Computed values

Formula & Space group & Case & expt. & Theory & Remark & Result \\
\hline
C15 ZrNi$_2$ & - & - & - & PBEsol & - & D(E) averaged from about 0.2 eV below to about 0.2 eV above E$_F$ 1.016 states/eV per atom \\
rhombohedral magnesium titanate (MgTiO$_3$) & R-3, No. 148 & on the lattice of CdTiO3 & unstrained MgTiO3 (R-3): highest zone-centre phonon = 714 cm⁻¹ (powder, 293 K, Raman spectroscopy) & PBEsol & without LO-TO splitting & highest phonon wavenumber at q = 0 (without LO–TO splitting) 640 cm⁻¹ \\
trigonal Ga$_3$Al$_3$As$_5$P & P3m1, No. 156 & - & - & PBE & - & heat of formation -0.43 eV per atom \\
WNbTe4 & - & nanosheet, under an in-plane biaxial strain of +4% & - & PBEsol & - & work function φ 5.06 eV \\
Co5MnO12 & C2/m & - & - & HSE06 & - & highest spin moment of any atom 2.689 μ_B \\
orthorhombic ordered Sr$_{0.5}$Ca$_{0.5}$H$_2$ & Pmn2$_1$, No. 31 & - & - & PBEsol+D3(BJ) & doubtful: it includes the strain energy of another functional's geometry & heat of formation -0.65 eV per atom \\
CaNi2Ge2 & I4/mmm & on the lattice of CaNi2Si2 & - & PBE & - & D(E) averaged from about 0.2 eV below to about 0.2 eV above E$_F$ 0.595 states/eV per atom \\
HfNiSi & F-43m & -0.75% biaxial strain in the (001) plane & - & PW91 & - & volume per atom 16.1 Å3/atom \\
trigonal MgZn$_5$O$_6$ & P31m, No. 157 & -2.25% biaxial strain in the (0001) plane & - & PBE & - & average electron effective mass 0.19 mₑ \\
zincblende indium phosphide & F-43m, No. 216 & - & volume = 25.27 Å³/atom (diffraction) & PBEsol & - & volume per atom 25.4 Å3/atom \\
WC-type NbN & P-6m2 & - & NbN (phase not stated): formation enthalpy = -237.7 kJ/mol, or -1.232 eV/atom (298 K) & PBE & - & heat of formation -1.24 eV per atom \\
rhombohedral InBN$_2$ & R3, No. 146 & at 10 GPa & - & LDA & - & D(E) averaged from about 0.4 eV below to about 0.4 eV above E$_F$ 0.043 states/eV per atom \\
rhombohedral Fe$_4$Co$_8$ZnGe$_3$ & R-3m, No. 166 & - & - & PBE & - & heat of formation -0.16 eV per atom \\
lead(II) oxide (PbO) & - & atomically thin sheet, +1.5% biaxial strain in its plane & - & PBE & - & ionization energy 4.03 eV \\
Sn2HfGeN4 & Cm & +2.25% uniaxial strain along [100] & - & PBE & - & orientationally averaged effective hole mass (harmonic average) 0.598 mₑ; E$_{strained}$ − E$_{unstrained}$ 3.335 meV atom⁻¹; σ (uniaxial, tension positive) 3.117 GPa \\
Ni6Ge2P & P-62m & +1% biaxial strain in the (0001) plane & - & PBEsol & - & theoretical E$_g$ 0.00 eV \\